Computed values

Task: estimate the DFT (r2SCAN) result for TiAu2Zn (P4/mmm) (with the lattice vectors of ScAu2Zn).
Answer: net magnetization 0.28 μB per atom

Task: estimate the DFT (PBEsol) result for Ga2AlP2N (Imm2).
Answer: orientationally averaged effective hole mass (harmonic average) 0.445 m_e

Task: estimate the PET-OMat-S (machine-learned potential) result for Al5As2Sb3 (R3m).
Answer: formation energy from the elements -0.24 eV atom⁻¹

Q: What does DFT (LDA) give for Hf3S2Se2Te2 (C2/m)?
A: The density of states N(E) averaged over approximately E_F ± 0.4 eV is 0.195 states/eV per atom.

Task: estimate the DFT (PBEsol) result for ScAgHfS4 (Imma).
Answer: lowest q = 0 optical phonon frequency ν_opt (minus sign if imaginary) 51.71 cm-1, direction-averaged lattice contribution to the thermal conductivity at room temperature 2.734 W/m-K and directionally averaged lattice thermal conductivity at room temperature without isotope scattering 2.742 W/m-K

Q: What does mTASK give for BaS3 (P-42_1m)?
A: The calculated E_g is 2.59 eV.
When BaS3 (P-421m) is measured, the optical gap is 2.6 eV (give or take 0.1, at room temperature, from a Tauc plot of transmittance, on a polycrystalline film).

Task: estimate the hybrid DFT (HSE06) result for Pb5SSe3Te (I4mm) (under uniaxial strain of -0.75% in the [001] direction).
Answer: lattice parameter a 4.394 angstrom, c-axis length 31.19 angstrom, volumetric mass density 7.901 g cm⁻³, average nearest-neighbor distance ⟨d_NN⟩ 2.956 angstrom, shortest center-to-vertex distance in the Te coordination polyhedron 3.130 angstrom and longest Te bond length in the first coordination shell 3.338 angstrom

Q: What does DFT (PBEsol) give for KGeBi (R3m)?
A: The formation energy from the elements is -0.18 eV atom⁻¹.

Task: estimate the ωB97X result for WMoO6 (R3m).
Answer: calculated E_g 8.77 eV

Task: estimate the MACE-MPA-0 (machine-learned potential) result for Rb2PdO2 (Cmc21).
Answer: formation energy from the elements -1.05 eV atom⁻¹

Q: What does PET-OMAD-S (machine-learned potential) give for AlB4N3P2 (R3m)?
A: The G_VRH is 138.8 GPa, the modulus of elasticity (Hill average) is 342.4 GPa, the elastic stiffness coefficient c11 is 371.5 GPa, the elastic stiffness coefficient c12 is 144.5 GPa, the elastic stiffness coefficient c13 is 88.00 GPa and the elastic stiffness coefficient c33 is 551.4 GPa.

Q: What does hybrid DFT (HSE06) give for tetragonal TlInTe2 (external pressure of 6 GPa)?
A: The calculated E_g is 0.16 eV.
As measured, TlInTe2 (I4/mcm) at ambient pressure has a band gap of 0.86 eV (indirect).